| Crystal | Space group | Case | Theory | Remark | Result | measured |
|---|---|---|---|---|---|---|
| tetragonal MoCu | No. 123 | (101) surface plane, 8.7 Å film | r2SCAN | - | average DOS within approximately ±0.2 eV of the Fermi level 0.729 states/eV per atom | - |
| wurtzite BeSe | P63mc | - | TASK | - | median optical transition energy 8.190 eV | - |
| trigonal Sr2Au3Ga6 | No. 157 | neutral Au vacancy (V_{Au}), 33-atom cell, from the pure elements | r2SCAN | - | formation enthalpy 1.42 eV | - |
| tetragonal Mg2Hf2Ti | No. 139 | - | PBEsol+DMFT | - | maximum dynamically screened moment of a d shell in the paramagnetic state 0.048 Bohr magnetons; max. d-shell μ_inst 1.625 Bohr magnetons | - |
| tetragonal Cu9Zn2Ge | No. 123 | neutral Ge-on-Cu antisite (Ge_{Cu}) (site 3 of 4), 48-atom cell | r2SCAN | - | average outward displacement of the defect's nearest neighbors 0.035 Å; maximum host-atom displacement 0.075 Å | - |
| tetragonal LaZnNiGe2 | No. 119 | (100) surface plane, 6.2 Å film | PBEsol | doubtful | average DOS within approximately ±0.2 eV of the Fermi level 0.643 states/eV per atom | - |
| rhombohedral HfGe3Si2N8 | No. 160 | neutral Ge vacancy (V_{Ge}), 28-atom cell | LDA | - | calculated widest band gap in the vicinity of the Fermi level 1.317 eV; calculated energy gap between occupied and unoccupied states 1.317 eV | - |
| tetragonal Nb8CN4 | No. 123 | - | r2SCAN | - | average DOS within approximately ±0.4 eV of the Fermi level 0.553 states/eV per atom | - |
| rhombohedral MgPd3In3 | No. 166 | Ag at the In position (Ag_{In}), 1 in 12 | PBEsol | doubtful | substitution energy E_sub 0.41 eV | - |
| tetragonal BaAgAl3 | No. 107 | neutral Ag-on-Al antisite (Ag_{Al}) (5-fold site), 25-atom cell, from the pure elements | r²SCAN+SOC | - | formation enthalpy 0.00 eV | - |
| 1T-TiS2 | - | isolated sheet, 1 layer | LDA | - | energy of cleavage 0.40 J m-2 | - |
| Nb3MnSe6 | P6322 | - | HSE06 | - | average DOS within approximately ±0.4 eV of the Fermi level 0.305 states/eV per atom; spin polarization around the Fermi energy 41.33 %; largest local magnetic moment (spin contribution) 4.497 Bohr magnetons | - |
| orthorhombic Sr3MgIn | No. 63 | (001) surface plane, 11.5 Å film | r2SCAN | - | surface energy γ 0.50 J m-2 | - |
| Sc6ZnAl5 | Cmmm | (010) surface, 7.1 Å film | PBEsol | - | average DOS within approximately ±0.2 eV of the Fermi level 0.977 states/eV per atom | - |
| trigonal BaSc2S3 | No. 164 | (11-20) surface plane, 7.6 Å film | vdW-DF3-opt2 | - | average DOS within approximately ±0.2 eV of the Fermi level 0.620 states/eV per atom | - |
| trigonal MgLaNi2P2 | No. 164 | (11-20) surface plane, 4.0 Å film | PBEsol | - | average DOS within approximately ±0.2 eV of the Fermi level 0.595 states/eV per atom | - |
| epsilon-TaN | No. 189 | Bi at the Ta position (Bi_{Ta}) (6-fold site), 1 in 18 | PBEsol | doubtful: two programs disagree under PBEsol | substitution energy E_sub 7.41 eV | - |
| MgRh2Zn2 | - | slab model of the (100) surface, about 14 Å thick (on the ordered crystal's own axes), with Al for the outermost Zn | HSE12s | - | calculated band gap Eg 0.00 eV | - |
| orthorhombic BaSi2 | - | Zn at the Si position (Zn_{Si}) (site 1 of 3), 1 in 32 | r²SCAN+rVV10 | - | calculated widest band gap in the vicinity of the Fermi level 0.761 eV; calculated energy gap between occupied and unoccupied states 0.761 eV | undoped BaSi2 (Pnma): band gap 1.24 eV (diffuse reflectance) |
| tetragonal ZrFeNiSi2 | No. 119 | (100) surface plane, 7.4 Å film | HSE06 | - | calculated band gap Eg 0.00 eV | - |
| orthorhombic IrAsTe | No. 31 | (100) surface plane, 5.9 Å film | HSE06 | - | ionization potential 5.02 eV | - |
| cubic double perovskite Sr2AlNbO6 | - | Na at the Al position (Na_{Al}), 1 in 4 | r2SCAN | - | substitution energy E_sub 9.34 eV | - |
| trigonal Nb2WSi3C6 | No. 156 | As at the C position (As_{C}) (site 1 of 6), 1 in 24 | PET-OMAD-S (machine-learned potential) | - | substitution energy E_sub 1.81 eV | - |
| rhombohedral HfNi4Al3 | No. 166 | neutral Ni-on-Hf antisite (Ni_{Hf}), 32-atom cell | r²SCAN+rVV10 | - | average DOS within approximately ±0.4 eV of the Fermi level 0.516 states/eV per atom | - |